DFT results

tetragonal Cu2Nb (#139) by BEEF-vdW → mean density of states in a window of roughly ±0.2 eV centred on EF 0.737 states/eV per atom, mean Fermi velocity ⟨vF⟩ 5.464 10⁵ m/s, intraband plasma frequency ωp (isotropic average) 6.775 eV, intraband plasma energy for polarisation parallel to the basal plane 7.329 eV, intraband plasma frequency ωp (E ∥ c) 5.502 eV, orientationally averaged ρλ figure of merit 6.392 10⁻¹⁶ Ω m²
fluorite-type cobalt disilicide (#225), [111] axis strained uniaxially by -3% by PBEsol → basal-plane resistivity scaling figure of merit (ρ0λ) 9.249 10⁻¹⁶ Ω m², ρλ along the c-axis 8.983 10⁻¹⁶ Ω m², E(ε) − E(0) 10.04 meV/atom, tension-positive uniaxial stress -8.210 GPa
hexagonal AlC2Hf4P (#187), keeping the Hf4InPC2 lattice by r2SCAN → mean density of states in a window of roughly ±0.2 eV centred on EF 0.371 states/eV per atom
tetragonal Ag2GaS4Sc (#82) by r2SCAN → heat of formation -1.0 eV/atom
HfZrCGe (P-6m2) by MACE-MPA-0 (machine-learned potential) → heat of formation -0.8 eV/atom
RuRhPt4Al6 (I4/mmm) by HSE06 → heat of formation -1.1 eV/atom
InAl3As4 (P3m1) by r2SCAN (remark: without LO-TO splitting) → maximum zone-center phonon frequency (no LO-TO splitting) 378 cm^-1
hexagonal titanium (Ti) (#191), [0001] axis strained uniaxially by +0.75% by optB88-vdW → average volume per atom 17 Å^3/atom [measured: unstrained Ti (P63/mmc): volume 17.66 Å³/atom (diffraction)]
orthorhombic LaMgZn2 (#38) by r2SCAN → theoretical electronic band gap 0.0 eV [measured: LaMgZn2 (phase not stated): band gap 0 eV (a metal, no gap)]
cubic N2Si (#205), [111] axis strained uniaxially by +1% by SevenNet-l3i5 (machine-learned potential) → E(ε) − E(0) 1.476 meV/atom, tension-positive uniaxial stress 6.272 GPa
tetragonal Ag3Ni (#123) by PBEsol → elastic-constant Debye temperature TD 265.2 K
Sc2S (P63/mmc), on the lattice of Sc2Se by r2SCAN → bulk resistivity at room temperature 81 micro-ohm cm
tetragonal AlKSe2 (#140) by r2SCAN (remark: doubtful) → directionally averaged hole effective mass (harmonic mean) 1.208 mₑ
pyrochlore lutetium titanate, +1% strain along the [001] axis, no transverse cell relaxation by r2SCAN+rVV10+SOC → E(ε) − E(0) 1.340 meV/atom, tension-positive uniaxial stress 3.787 GPa
cubic AsInSn (#216) by HSE06 → heat of formation 0.3 eV/atom
Hg5Se2Te3 (R3m) by Stillinger-Weber (force field) → incompressibility 46 GPa
tetragonal Ni2Si3 (#139) by r2SCAN → calculated density 5.608 g/cc, average nearest-neighbor distance ⟨dNN⟩ 2.232 Å, lattice parameter along the a axis 3.232 Å, c-axis lattice parameter 11.43 Å, mean radius of the first coordination shell around the silicon site 2.595 Å
rhombohedral Ag4Ru (#166) by r2SCAN (remark: without LO-TO splitting) → maximum zone-center phonon frequency (no LO-TO splitting) 191 cm^-1
rhombohedral B2CdO6Si (#148) by r2SCAN+rVV10 → heat of formation -2.5 eV/atom
orthorhombic MnO4W (#65) by r2SCAN → average volume per atom 11 Å^3/atom [measured: MnO4W (P2/c): volume 11.58 Å³/atom (diffraction)]
VSSe (P3m1), on the lattice of HfSSe by HISS → net magnetization 0.3 μ_B/atom
orthorhombic HfSi2Ti (#26) by PET-OMat-S (machine-learned potential) → average volume per atom 16 Å^3/atom
Li3PO4 (I-42m) by optB86b-vdW (remark: doubtful) → directionally averaged hole effective mass (harmonic mean) 8.101 mₑ
tetragonal Hf2MnRh (#123), [110] axis strained uniaxially by -0.8% by HSE06 → theoretical electronic band gap 0.0 eV
CsKCd2AsP (C2/m) by HSE06 → theoretical electronic band gap 0.8 eV
Ta2ZrWC2 (P3m1) by MACE-MPA-0 (machine-learned potential) → incompressibility 212 GPa
cubic AlCo3 (#225) by r2SCAN → wavenumber of the lowest-lying optical phonon at the Brillouin zone centre (negative if imaginary) 219.8 cm^-1
orthorhombic HfReTi2 (#71) by MACE-MPA-0 (machine-learned potential) → heat of formation -0.3 eV/atom
BaPdZnIn (R3m), on the lattice of BaAuZnIn by TM → theoretical electronic band gap 0.0 eV
monoclinic CoNi3Pd2 (#10) by EAM (force field) → wavenumber of the lowest-lying optical phonon at the Brillouin zone centre (negative if imaginary) 60.34 cm^-1
tetragonal AgSrZn (#129) by PET-MAD-S 1.6 (machine-learned potential) → heat of formation -0.2 eV/atom
trigonal Hf2S3TaTe3 (#156) by HSE06 → theoretical electronic band gap 0.0 eV